DFT results

crystal & space group & case & theory & result & experiment \\
\hline
NpRh2Sn & Fm-3m, No. 225 & no spin & DFT (r2SCAN) & density ρ 12.93 g/cm³; cohesive energy Ec 4.87 eV per atom; total density of states (TDOS) at EF 1.63 per eV per atom & - \\
Mg4VO5 & I4/m, No. 87 & - & r²SCAN+U & largest atom-resolved magnetic moment 2.20 Bohr magnetons; magnetisation μ0M 0.00 T; energetic preference for ferromagnetism over the lowest-lying alternative ordering -41 meV per magnetic atom & - \\
VB2 & R-3m & - & DFT (r2SCAN) & modulus of rigidity (G) 242 GPa; Young's modulus E 562 GPa & VB2 (P6/mmm): Young's modulus 510 GPa \\
Be2AlB & I4mm, No. 107 & - & DFT (r2SCAN) & cell volume per atom 10.1 Å³ per atom & - \\
Cs2Li2HfTe4 & C222, No. 21 & - & DFT (r2SCAN) & optical dielectric constant calculated with r2SCAN 4.43 & - \\
Tl2MnPdCl6 & R32 & - & r²SCAN+U & cell volume per atom 24.7 Å³ per atom & - \\
MnFeO3 & Cc, No. 9 & - & r²SCAN+U & cell volume per atom 10.2 Å³ per atom & - \\
CsCoBr3 & P63/mmc, No. 194 & - & DFT (PBE) & density ρ 4.37 g/cm³; formation energy ΔEcp relative to the most competing phases 20 meV/atom; cohesive energy Ec 2.92 eV per atom & - \\
KMo3Se3 & P63/m, No. 176 & - & r²SCAN+rVV10 & cell volume per atom 22.6 Å³ per atom & - \\
dehydroxylated pyrophyllite (Al2Si4O11) & P-1, No. 2 & - & r²SCAN+rVV10 & cell volume per atom 12.8 Å³ per atom & volume 13.02 Å³/atom (diffraction) \\
IrSCl3 & Cm, No. 8 & - & r²SCAN, static, by perturbation theory & d_powder(ω = 0) 9.85 pm/V; largest static nonlinear optical coefficient d for parallel polarisations 22.12 pm/V & - \\
Cs2BeCoO4 & F-43m, No. 216 & - & DFT (r2SCAN) & cell volume per atom 15.9 Å³ per atom & - \\
KO3 & Imm2, No. 44 & - & hybrid DFT (HSE06) & magnetization M 0.00 μ_B/atom & - \\
HfO2 & P42/nmc, No. 137 & gap: HSE06, wavelength: 589, thickness: 500 & an independent-particle absorption spectrum (r²SCAN, shifted to HSE06's gap) & calculated offset of the absorption edge above Eg 0.09 eV; spread in the absorption edge across light polarizations 0.40 eV; linear absorption coefficient at a wavelength of 589 nm 0.00 per μm; theoretical maximum solar cell efficiency for a film 500 nm thick 0.0 %; 589 nm refractive index 2.14; birefringence at 589 nm 0.094 & HfO2 (phase not stated): refractive index 1.95 (infrared) \\
KUVO6 & Cmme, No. 67 & - & r²SCANh & calculated lowest direct bandgap 3.80 eV; density ρ 3.98 g/cm³ & - \\
CuAsSe & Pnma, No. 62 & - & r²SCAN+rVV10 & magnetization M 0.00 μ_B/atom & - \\